stannite-type Cu₂HgSe₄Sn, +0.5% [110] uniaxial strain by SevenNet-l3i5+D3(BJ) (machine-learned potential) -> mean atomic volume 25 Å^3/atom [experiment: unstrained Cu2HgSe4Sn (I-42m): volume = 24.25 Å³/atom (diffraction)]
face-centered cubic platinum by r2SCAN+SOC -> mean atomic volume 15 Å^3/atom [experiment: volume = 15.09 Å³/atom (diffraction)]
Hf₂ZnGa₅ intermetallic in #65 by HSE06 -> mean atomic volume 17 Å^3/atom
PbS₂Se₃Zn₄ in #160 by r2SCAN -> mean atomic volume 24 Å^3/atom
gallium aluminum antimonide Ga₅AlSb₆ in #21 by r2SCAN0 -> mean atomic volume 28 Å^3/atom
BaCa₂Zn intermetallic in #123 by HSE06 -> mean atomic volume 39 Å^3/atom
rubidium tin bromide in #167 by PBEsol -> mean atomic volume 37 Å^3/atom
Cd₂PPb₂Sb₃ in #5 by HSE06 -> mean atomic volume 34 Å^3/atom
As₃BGa₂InP in #8 by PBEsol -> mean atomic volume 21 Å^3/atom
LaCu2InO4 in P-3m1, -1.5% biaxial strain in the (0001) plane by HSE06 -> mean atomic volume 16 Å^3/atom
MgSn₅ intermetallic in #155 by HISS -> mean atomic volume 26 Å^3/atom
ZrCrN in P4/nmm by PET-OMat-S (machine-learned potential) -> mean atomic volume 12 Å^3/atom
AgSbTe2 in R-3m by r2SCAN -> mean atomic volume 28 Å^3/atom [experiment: AgSbTe2 (P4/mmm): volume = 27.91 Å³/atom (293 K, diffraction)]
1T-SnSe2 in P-3m1, +4.5% uniaxial strain along [11-20] by r2SCAN+D3(BJ) -> mean atomic volume 27 Å^3/atom [experiment: unstrained SnSe2 (P-3m1): volume = 25.74 Å³/atom (diffraction)]
As₂B₅Bi₂Sb in #160, (0001) biaxial strain, ε = +1% by r2SCAN+SOC -> mean atomic volume 18 Å^3/atom
AlSH in P-6m2 by SCAN -> mean atomic volume 11 Å^3/atom
copper cadmium gallium selenide CuCd₂GaSe₄ in #121 by r2SCAN -> mean atomic volume 25 Å^3/atom
Sc4Au4CuAg3 in I4mm by PET-MAD-S 1.6 (machine-learned potential) -> mean atomic volume 18 Å^3/atom
Cu₂MgSe₄Si in #121 by r2SCAN+SOC -> mean atomic volume 22 Å^3/atom [experiment: Cu2MgSe4Si (Pmn21): volume = 21.98 Å³/atom (293 K, diffraction)]
Ge2SiC in Pmm2, +1.5% biaxial strain in the (001) plane by PBEsol (remark: doubtful: the k-mesh, or the interpolation on it, may be too coarse) -> mean atomic volume 16 Å^3/atom
silver indium aluminum selenide Ag₂InAlSe₄ in #82 by WC -> mean atomic volume 26 Å^3/atom
copper bismuth chromium oxide CuBi₂CrO₆ in #12 by r2SCAN -> mean atomic volume 12 Å^3/atom
F₂O₆P₂Zr in #164 by r2SCAN+D3(BJ) -> mean atomic volume 14 Å^3/atom
calcium aluminum fluoride CaAlF₆ in #225, -0.75% [111] uniaxial strain by LDA -> mean atomic volume 16 Å^3/atom